First-principles data

Hf2B3(100) surface (Cmcm, orthorhombic), 6.9 Å thick film; hybrid DFT (HSE06); calculated band gap: 0.00 eV
Sr3As2(0001) surface (P-3m1, trigonal), 20.2 Å thick film; WC; calculated band gap: 1.09 eV
Ga5Ge(100) surface (Cmmm, orthorhombic), 11.7 Å thick film; DFT (PBEsol); calculated band gap: 0.00 eV
Pt3Cu4(11-20) surface (R3m, rhombohedral), 4.0 Å thick film; hybrid DFT (HSE06); calculated band gap: 0.00 eV
CuGePSe(11-20) surface (R3m, rhombohedral), 9.6 Å thick film; hybrid DFT (HSE06); calculated band gap: 0.64 eV
gamma-H4NBr (P4/nmm); HSE06+D3; calculated band gap: 5.67 eV
TiSiC2(11-20) surface (R3m, rhombohedral), 6.3 Å thick film; sX-LDA (remark: doubtful: the cells may differ in a second way, such as a distortion that only some of them made, so their differences needn't come from the stated change); calculated band gap: 0.84 eV
Hg2ZnO3 (Cmc21); HISS; calculated band gap: 0.70 eV
V4Ru4Ni5 (I4/m, tetragonal); HISS; calculated band gap: 0.00 eV
UNi2As2(100) surface (P4/nmm, tetragonal), 4.1 Å thick film; BEEF-vdW; calculated band gap: 0.00 eV
cotunnite HfO2(010) surface (Pnma, orthorhombic), 8.2 Å thick film; DFT (r2SCAN); calculated band gap: 4.37 eV [lab value: bulk HfO2 (monoclinic, P21/c): band gap = 5.7 eV]
ordered Sr3In0.5Al0.5(100) surface (I4/mmm, tetragonal), 5.7 Å thick film; hybrid DFT (HSE06); calculated band gap: 0.00 eV
RaS2 (C2/c), (010) surface, 4.8 Å film; hybrid DFT (HSE06); calculated band gap: 2.97 eV
alpha-NaVO3(110) surface, 13.8 Å thick film; HISS; calculated band gap: 5.29 eV [lab value: bulk NaVO3 (C2/c): band gap = 3.1 eV (powder, 295 K, diffuse reflectance)]
BaSrMgAs2 (Cmc21, orthorhombic); HISS+SOC; calculated band gap: 1.72 eV
CoPt2Pd2(110) surface (I4/mmm, tetragonal), 3.8 Å thick film; AM05; calculated band gap: 0.00 eV
ordered YP0.8Sb0.2 (R-3m, rhombohedral); r2SCAN+SOC; calculated band gap: 0.00 eV
Ti2Al(10-10) surface (P-62m, hexagonal), 13.0 Å thick film; hybrid DFT (HSE06); calculated band gap: 0.00 eV
HfTiSi (P4/nmm); hybrid DFT (HSE06); calculated band gap: 0.00 eV
Bi2Sb2S3Se3 (Pmc21, orthorhombic), two-dimensional structure, 2-layer slab; r2SCAN+D3(BJ); calculated band gap: 1.23 eV
In2Se5 (C2/m, monoclinic); HSE06+D3(BJ); calculated band gap: 1.57 eV
AlBP2(100) surface (Pmn21, orthorhombic), 15.5 Å thick film; hybrid DFT (HSE06); calculated band gap: 1.89 eV
Cs2PbCl6 (P-3m1, trigonal); hybrid DFT (HSE06); calculated band gap: 2.77 eV
WRu2Si, (110) thin film, thickness ≈ 8 Å, indices referred to the ordered cell, Fe substituted for the outermost Ru; HISS; calculated band gap: 0.00 eV
LaOBr, (101) thin film, about 14 Å thick, with yttrium in place of the outermost lanthanum; DFT (r2SCAN); calculated band gap: 3.97 eV
AuPb3 (I-42m), (100) surface, 9.0 Å film; DFT-LDA; calculated band gap: 0.00 eV [lab value: bulk AuPb3 (I-42m): band gap = 0 eV (a metal, no gap)]
ScZrInGa(110) surface (P4mm, tetragonal), 8.7 Å thick film; hybrid DFT (HSE06); calculated band gap: 0.00 eV
Li9BiSb2(001) surface (Immm, orthorhombic), 13.9 Å thick film; TASK; calculated band gap: 2.14 eV
ordered LaGa0.5Al2.5(010) surface (Amm2, orthorhombic), 13.2 Å thick film; HSEsol+SOC; calculated band gap: 0.00 eV
LaY5Al4 (P4/mmm, tetragonal); r2SCAN+SOC; calculated band gap: 0.00 eV
Ca2Zn3(100) surface (P4/mbm, tetragonal), 10.6 Å thick film; DFT (PBEsol); calculated band gap: 0.00 eV
La2Ru2Ir2As3P (C2, monoclinic); HISS; calculated band gap: 0.00 eV